1. LiAgGa$_2$ (P2/m, no. 10): r2SCAN enthalpy of formation -0.2 eV atom⁻¹
2. Mg$_3$Al$_2$SnO$_8$ (Cm, no. 8): MACE-MPA-0 (machine-learned potential) cell volume per atom 11 Å³/atom
3. B1 indium mononitride: LDA cell volume per atom 12 Å³/atom; vs expt.: InN (P63mc): volume 15.39 Å³/atom (diffraction)
4. InGa$_3$AlP$_5$ (R3m, no. 160), +1.5% biaxial strain parallel to (0001): r2SCAN cell volume per atom 22 Å³/atom
5. RhCo (R$\bar{3}$m, no. 166), +2% strain applied along the [11$\bar{2}$0] axis: CHGNet 0.3.0 (machine-learned potential) strain energy per atom 1.933 meV atom⁻¹, σ$_{uniaxial}$ (tensile > 0) 2.225 GPa
6. HfTi5C3N3 (Pm): GFN1-xTB (tight binding) minimum optical phonon frequency ω$_{min}$ at the Γ point (imaginary modes negative) 105.6 cm-1
7. titanium(IV) oxide (P3$_2$21, no. 154), +2.4% biaxial strain parallel to (0001): PET-OMAD-S (machine-learned potential) cell volume per atom 20 Å³/atom; vs expt.: unstrained TiO2 (P42/mnm): volume 10.38 Å³/atom (diffraction)
8. Hf$_3$S$_2$Se$_2$Te$_2$ (C2/m, no. 12): r²SCAN+rVV10 (remark: doubtful) N(E) within ~0.2 eV of E$_F$ 0.049 states/eV per atom
9. NiCoSeTe, sheet: PBE (remark: doubtful) enthalpy of formation -0.2 eV atom⁻¹
10. D019 Ti3Ga (P63/mmc): PBEsol enthalpy of formation -0.3 eV atom⁻¹
11. IrCoNiSi6 (I4mm), at 12 GPa: PBE (V − V$_0$)/V$_0$ -6.260 %
12. lithium metaniobate (C2/m, no. 12): PBEsol calculated VBM–CBM gap 3.6 eV; vs expt.: LiNbO3 (R3c): optical gap 3.68 eV (direct, stoichiometric composition)
13. Cu$_2$InGaO$_4$ (P$\bar{3}$m1, no. 164): r2SCAN enthalpy of formation -1.4 eV atom⁻¹
14. Os$_2$FeSn (Fm$\bar{3}$m, no. 225): LDA minimum optical phonon frequency ω$_{min}$ at the Γ point (imaginary modes negative) 134.6 cm-1
15. Eu$_3$La$_3$Ga$_2$O$_{10}$ (Fmm2, no. 42): PBEsol enthalpy of formation -2.7 eV atom⁻¹
16. titanium orthosilicate (F$\bar{4}$3m, no. 216), pressure: 4 GPa: PBEsol (remark: doubtful) directional harmonic mean hole mass ⟨1/m$_h$*⟩⁻¹ 1.611 m_e